Simulation summary

HSEsol predicts that CuBiSCl2 [#63] has a calculated smallest direct gap of 1.616 eV. Experimentally, it has a band gap of 1.25 eV (orthorhombic Cmcm, powder, UV-vis-NIR diffuse reflectance).